First-principles data

- Cs2HgF4 in I4/mmm, -1.5% biaxial strain in the (001) plane: B3LYP theoretical E_gap 3.85 eV
- MoIrCoNi in Pmmm: DFT (LDA) theoretical E_gap 0.00 eV
- C15 ZrV2, -3.6% biaxial strain in the (001) plane, other dimensions held: LDA+SOC theoretical E_gap 0.00 eV [experiment: unstrained ZrV2 (Fd-3m): band gap = 0 eV (a metal, no gap)]
- hcp Mg, +1.5% uniaxial strain along [11-20]: DFT-PBE theoretical E_gap 0.00 eV [experiment: unstrained Mg (P63/mmc): band gap = 0 eV (a metal, no gap)]
- wurtzite AlN: HSEsol theoretical E_gap 5.81 eV [experiment: band gap = 6.2 eV (2H, direct)]
- B2NP in Pmm2: PBE+D3(BJ) theoretical E_gap 0.50 eV
- PbSnAs2 in R3m: HSEsol (remark: doubtful: the step to a band edge, which was taken from another method's bands, may not hold here) theoretical E_gap 0.72 eV
- NaLiS2 in P-3m1: HSE06@PBE theoretical E_gap 2.22 eV
- AlBN2 in P3m1, -1.5% biaxial strain in the (0001) plane: GW (G0W0@PBEsol) theoretical E_gap 5.38 eV
- Ge2SiN4 in I-42d, +1% biaxial strain in the (001) plane: DFT (r2SCAN) theoretical E_gap 3.00 eV
- cubic BaTiO3: GLLB-SC theoretical E_gap 3.80 eV [experiment: band gap = 3.41 eV (thermal gap from high-temperature equilibrium conductivity (above 600 C), conductivity minimum vs PO2)]
- ordered CoGe0.4Si0.6 in C2/m, +0.75% biaxial strain in the (001) plane: DFT-PBEsol theoretical E_gap 0.00 eV
- K2MnF4 in I4/mmm, +1.5% uniaxial strain along [110]: DFT (r2SCAN) theoretical E_gap 2.87 eV
- LiLu4GaS8 in F-43m: DFT-PBEsol (remark: doubtful) theoretical E_gap 0.38 eV
- CaMgAsBr in Pmm2: GW (G0W0@PBE) theoretical E_gap 1.90 eV
- MoWS2Se2 in P3m1: r2SCAN+D3(BJ) theoretical E_gap 0.59 eV [experiment: MoWS2Se2 (alloy, P63/mmc): optical gap = 1.74 eV (nanostructure, UV-Vis absorbance)]
- CdZnW2O8 in P2, -1.2% uniaxial strain along [100]: DFT (LDA) theoretical E_gap 2.79 eV
- NaCl-type AgCl, +3% biaxial strain in the (110) plane: DFT (r2SCAN) theoretical E_gap 1.19 eV [experiment: unstrained AgCl (rock-salt, Fm-3m): band gap = 3.2 eV (300 K, indirect)]
- FePI in Pmn21: DFT-PBE theoretical E_gap 0.35 eV
- CaSb2O6 in P-31m, on the lattice of PbSb2O6: DFT-PBE theoretical E_gap 2.43 eV [experiment: unstrained CaSb2O6 (P-31m): band gap = 5.0 eV (powder, optical)]
- SnPb5Si2 in P3m1, at 6 GPa: DFT (r2SCAN) theoretical E_gap 0.00 eV
- BiTaSe4 in I41/a: HSE03 theoretical E_gap 0.88 eV
- InBiO2 in P63/mmc: DFT (LDA) theoretical E_gap 0.00 eV
- zinc-blende InSb, -1% uniaxial strain along [111]: r2SCAN+rVV10 (remark: doubtful: the gap is so narrow that the bands may be crossed or inverted) theoretical E_gap 0.07 eV [experiment: unstrained InSb (sphalerite, F-43m): band gap = 0.17 eV (300 K, direct)]
- La3Ag in P63/mmc: DFT-PBE theoretical E_gap 0.00 eV
- SnSi6C7 in R3m, +2% biaxial strain in the (0001) plane: SCAN theoretical E_gap 1.20 eV
- tetragonal HfO2, at 6 GPa: HSE06@PBE theoretical E_gap 6.40 eV [experiment: HfO2 (monoclinic, P21/c) at ambient pressure: band gap = 5.7 eV]
- ordered Mg0.375Zn0.625O in Pm, Pm order with 42% unlike pairs: HSE06@PBE theoretical E_gap 3.40 eV
- double perovskite Cs2NaYBr6: DFT (r2SCAN) theoretical E_gap 4.73 eV
- Ag2TaNbO6 in R3, at 6 GPa: GLLB-SC theoretical E_gap 3.74 eV
- GeBiSbSe4 in I-4m2: TPSS theoretical E_gap 0.00 eV
- Cd2ZnSeTe2 in Imm2, +3% biaxial strain in the (100) plane, other dimensions held: HSE06@PBE theoretical E_gap 0.98 eV